First-principles data

BaPt2Li4 in I4/mmm, #139
functional: hybrid DFT (HSE06)
remark: doubtful: the cell is unstable against strain in DFT
elastic stiffness c11: 22.48 GPa
elastic stiffness c12: 77.93 GPa
elastic stiffness c13: 29.77 GPa
elastic stiffness c33: 125.6 GPa
elastic stiffness c44: 5.78 GPa

Mg3Zn3SiO8 in C2/m, #12
functional: hybrid DFT (HSE06)
calculated minimum direct energy gap: 4.135 eV

Hf2InS in R3m, #160
functional: hybrid DFT (HSE06)
calculated VBM–CBM gap: 0.00 eV

antiperovskite Mn3CuN in Pm-3m
functional: BEEF-vdW
remark: not the ground state
enthalpy of formation: -0.11 eV per atom

Nb2WVC4 in P3m1, #156
functional: PET-OMat-S (machine-learned potential)
lowest zone-center optical phonon frequency (negative if imaginary): 84.77 cm-1

BaSi6N8O in Imm2, #44, at 3 GPa
functional: B3LYP
calculated VBM–CBM gap: 6.10 eV

HfThCl8 in I-4m2, #119, +1% biaxial strain in the (110) plane
functional: PET-OMat-S (machine-learned potential)
strain energy: 0.734 meV per atom
direction-averaged in-plane stress σ_ip (positive for tension): 0.439 GPa

Cd2ZnO3 in Cc
functional: hybrid DFT (HSE06)
volume per atom: 14.7 Å³ per atom

Zr6CdAg in Pm-3, #200
functional: MACE-MPA-0 (machine-learned potential)
volume per atom: 21.3 Å³ per atom

RhIr2 in P-3m1, #164
functional: optB88-vdW
electronic density of states near the Fermi level (within about 0.2 eV): 1.014 states/eV per atom
Fermi velocity averaged over the Fermi surface: 6.203 10⁵ m/s

Ba2Ir2Zn in Immm
functional: hybrid DFT (HSE06)
electronic density of states near the Fermi level (within about 0.2 eV): 0.553 states/eV per atom

PbSnS2 in P63mc, #186, on the lattice of CdSnS2
functional: rVV10
remark: without LO-TO splitting
highest Γ-point phonon frequency: 308 cm-1

ordered Sn0.75Ge0.25O2 in P-4m2, #115, at 5 GPa
functional: DFT (r2SCAN)
cell parameter a: 3.902 Å
c: 9.825 Å
mass density: 6.180 g/cm^3
average nearest-neighbor distance ⟨d_NN⟩: 1.963 Å
shortest O nearest-neighbour distance: 1.841 Å
maximum distance from O to its first-shell neighbors: 2.086 Å

Mn2FeOsSi8 in I4/mmm
functional: DFT-LDA
electronic density of states near the Fermi level (within about 0.4 eV): 0.453 states/eV per atom

PbSnSSe in R3m, at 2 GPa
functional: hybrid DFT (HSE06)
remark: doubtful: the gap is so narrow that the bands may be crossed or inverted
calculated VBM–CBM gap: 0.13 eV

PdNi2Ga in P4/mmm, #123, +1.6% biaxial strain in the (110) plane, other dimensions held
functional: hybrid DFT (HSE06)
remark: doubtful: it relaxed to a cell whose proportions differ from the given one's by over 8%; without LO-TO splitting
highest Γ-point phonon frequency: 230 cm-1

Ca4La3YZn4 in Cm, #8
functional: r²SCAN+SOC
volume per atom: 30.0 Å³ per atom

Mn2Fe4AlIn5 in I4/mmm
functional: DFT (PBEsol)
remark: doubtful: the cell and its end members may not have kept one structure
MnFe2Al3–MnFe2In3 mixing energy (P4/mmm endmembers as reference): 28.76 meV per atom

CrVO4-type AlPO4
functional: DFT (PBEsol)
remark: without LO-TO splitting
highest Γ-point phonon frequency: 1186 cm-1

LaHg3Al in I4mm
functional: hybrid DFT (HSE06)
electronic density of states near the Fermi level (within about 0.2 eV): 0.340 states/eV per atom

K4InI3Br2 in C2/m, #12, +3% uniaxial strain along [010], other dimensions held
functional: DFT (PBEsol)
remark: without LO-TO splitting
highest Γ-point phonon frequency: 124 cm-1

orthorhombic Cu2GeSe3, +0.5% biaxial strain in the (010) plane
functional: DFT (r2SCAN)
volume per atom: 21.7 Å³ per atom
measured: unstrained Cu2GeSe3 (Cc): volume = 21.48 Å³/atom (293 K, diffraction)

ordered Ta0.25Nb0.75 in Cmcm, #63, on the lattice of TaW3
functional: hybrid DFT (HSE06)
electronic density of states near the Fermi level (within about 0.2 eV): 1.065 states/eV per atom

SrAuPtSi2 in I-4m2
functional: DFT (r2SCAN)
mass density: 9.312 g/cm^3
average nearest-neighbor distance ⟨d_NN⟩: 2.660 Å
cell parameter a: 4.377 Å
c: 9.976 Å
average distance from the Pt site to its 4 nearest neighbors: 2.526 Å

Y2Ni6B in Fm-3m, #225
functional: DFT (r2SCAN)
cell parameter a: 7.772 Å
mass density: 7.653 g/cm^3
average nearest-neighbor distance ⟨d_NN⟩: 2.188 Å

ordered ScTe0.5Se1.5 in P1, #1, -1.5% biaxial strain in the (010) plane
functional: DFT (r2SCAN)
remark: without LO-TO splitting
highest Γ-point phonon frequency: 287 cm-1

MgCN2 in R-3m, -1% uniaxial strain along [0001]
functional: DFT (r2SCAN)
strain energy: 1.315 meV per atom
uniaxial stress σ (positive in tension): -3.716 GPa

BaMg2Ag4 in I4/mmm, #139
functional: DFT (PBEsol)
lowest zone-center optical phonon frequency (negative if imaginary): 65.15 cm-1
ρ_ab (phonon-limited, 300 K): 15.98 μΩ-cm
phonon resistivity ρ_ph parallel to c at T = 300 K: 17.64 μΩ-cm
total EPC strength λ: 0.241
electronic mean free path at T = 300 K: 13.09 nm

Pb7Sn3 in C2/m, #12, -2% biaxial strain in the (001) plane
functional: PET-OMAD-S (machine-learned potential)
remark: without LO-TO splitting
highest Γ-point phonon frequency: 84 cm-1

CaAuCu in Imm2, #44
functional: PET-OMAD-S (machine-learned potential)
bulk modulus B_0: 73 GPa

CaPbN2 in I-42d, #122
functional: DFT (r2SCAN)
remark: doubtful
static ε_r: 16.0

HfPtSe3Te in P3m1, #156, -0.75% biaxial strain in the (0001) plane
functional: r²SCAN+D3(BJ)
strain energy: 1.310 meV per atom
direction-averaged in-plane stress σ_ip (positive for tension): -1.143 GPa